Simulation summary

CrAs (space group Fm-3m); r²SCAN+rVV10; volume 16.8 Å³ per atom [measured: CrAs (Pnma): volume 15.57 Å³/atom (diffraction)]